Q: What does HSEsol give for SiSn (Cm) (at 1.5 GPa)?
A: The mean atomic volume is 25.6 Å³ per atom.

Task: estimate the r2SCAN+SOC result for Ag1 Cd1 In2 Sr2 (Cm, #8).
Answer: mean atomic volume 28.4 Å³ per atom

When unstrained CuInS2 (I-42d) is measured, the volume is 21.22 Å³/atom (diffraction).
Task: estimate the DFT (r2SCAN) result for CuAu-type CuInS2 (+3% biaxial strain parallel to (100)).
Answer: mean atomic volume 22.0 Å³ per atom

Q: What does hybrid DFT (HSE06) give for Li3 O4 Rh1 (Cmmm, #65) (+2% biaxial strain parallel to (010))?
A: The mean atomic volume is 9.0 Å³ per atom.

Task: estimate the DFT-PBEsol result for CoNi3Al2 (P2/m).
Answer: mean atomic volume 11.2 Å³ per atom

Task: estimate the r2SCAN+rVV10 result for Hf1 S1 Se1 (P21/m, #11).
Answer: mean atomic volume 24.0 Å³ per atom

Task: estimate the DFT (r2SCAN) result for ordered In0.5Al2.5N2Sb (R3, #146).
Answer: mean atomic volume 17.7 Å³ per atom

Task: estimate the DFT-PBEsol result for Al2 Be1 Se4 (I-4, #82).
Answer: mean atomic volume 21.8 Å³ per atom

Task: estimate the DFT (r2SCAN) result for F1 Ga1 Li2 O2 (P-3m1, #164).
Answer: mean atomic volume 8.6 Å³ per atom

Q: What does DFT (r2SCAN) give for Al2 C2 Sr1 (P-3m1, #164)?
A: The mean atomic volume is 14.1 Å³ per atom.

Q: What does r2SCAN+D3(BJ) give for SnC (P42/mnm)?
A: The mean atomic volume is 16.7 Å³ per atom.

Q: What does PET-OMat-S (machine-learned potential) give for Ba1 Mo2 O6 Pb1 (Fm-3m, #225)?
A: The mean atomic volume is 13.9 Å³ per atom.

Task: estimate the DFT-PBEsol result for KAg2BiCl6 (R-3).
Answer: mean atomic volume 30.1 Å³ per atom

Q: What does DFT (r2SCAN) give for CsY2TlTe4 (P-6m2)?
A: The mean atomic volume is 37.3 Å³ per atom.

Task: estimate the PET-OMAD-S+D3(BJ) (machine-learned potential) result for Br2 Se2 Ti1 (C2/m, #12).
Answer: mean atomic volume 22.5 Å³ per atom

Task: estimate the DFT (r2SCAN) result for Li2SnN2 (P-3m1).
Answer: mean atomic volume 10.0 Å³ per atom